## trigonal strontium digermanide (P-3m1, no. 164)
HSE06 results
formation enthalpy: -0.51 eV atom⁻¹

## PbCrO4 (P21/c)
r2SCAN+D4 results
lattice parameter a: 6.847 Å
unit cell dimension b: 7.413 Å
c-axis lattice parameter: 8.760 Å
β: 127.67 deg
observed: b = 7.434 Å (290 K, time-of-flight neutron powder diffraction, on the paper's own axes)